According to DD-r2SCAN, N in an interstitial position in monoclinic HfO₂ (net spin 0 μB at charge +3 and 1 μB at charge +2) (remark: the host also self-traps holes; such values missed their lab check) has a vertical hole photoionization energy of the defect in charge state +3 of 2.66 eV.
At the r2SCAN+rVV10 level, the reaction O-Hf(OEt)3* + H2O → O-Hf(OH)(OEt)2* + EtOH (co-reactant's ligand exchange; following O-H* + Hf(OEt)4 → O-Hf(OEt)3* + EtOH; the grafted Hf is bonded to one O and one OH of the surface) on SiO₂(101) surface (α-cristobalite) bearing 4.9 OH/nm² as single silanols (1.63 nm² cell) shows a lower bound on ν‡ (imaginary mode, absolute value) of 248 cm⁻¹.
According to r2SCAN+rVV10//rev-vdW-DF2, the reaction Ni(EtCp)* + H* → Ni* + EtCpH* on Ni/Si-terminated NiSi(111) (EtCpH: 1-ethylcyclopentadiene) (remark: this method puts whole depositions too far uphill) has a ΔEr (each adsorbed species calculated separately) of 0.24 eV.
According to DFT-r2SCAN, LaAg2Si2 in I4/mmm has a lattice parameter a of 4.312 Å and a c lattice constant of 10.636 Å. Experimentally, it has a = 4.295, c = 10.64 Å (diffraction).
At the DFT-r2SCAN level, a Ga atom (bonded to 4 O at 1.82 to 1.88 Å) (the 3rd highest in coupling of 3 such) in Ga₂O₃ (amorphous) (defect-free, quenched sample 4) (remark: such values missed their lab check; a learned potential made the glass) shows a ⁷¹Ga quadrupolar coupling constant C_Q of -14.7 MHz and an electric field gradient asymmetry parameter of 0.22.
According to ωB97M-V without VV10//ωB97X-D3(BJ), gaseous CdBr2 (name: cadmium dibromide) (remark: not checked against measurements) has an isotropic static electronic polarizability of 11.2 Å^3.
According to HSE06-D3(BJ)//r2SCAN+rVV10, the reaction Hf* + 4 F* + CH4(g) → HfF3(CH3)(g) + HF(g) at the added Hf atom (originally bonded to 6 F) on HfF4(100) with one added HfF4 unit (1.52 nm² cell) (remark: r2SCAN+rVV10 missed its lab check on which materials etch) has an overall energy of reaction per atom etched of 3.84 eV.
At the ωB97X-D3(BJ) level, the reactant complex of the gas-phase insertion SiH(N(CH3)2)3 + SiH2 → CH3N(CH3)Si(N(CH3)2)(SiH3)N(CH3)CH3 (singlet) shows a d(Si–H) for the bond broken by the reaction of 1.48 Å, a Mayer bond order of the reaction's scissile Si–H bond of 1.00, an internuclear distance R(Si–Si) of the bond created by the reaction of 3.11 Å, a MBO(Si–Si) for the bond made in the reaction of 0.08, a Si–H distance (bond formed in the reaction) of 3.25 Å and a Mayer bond index of the Si-H bond that the reaction creates of 0.00.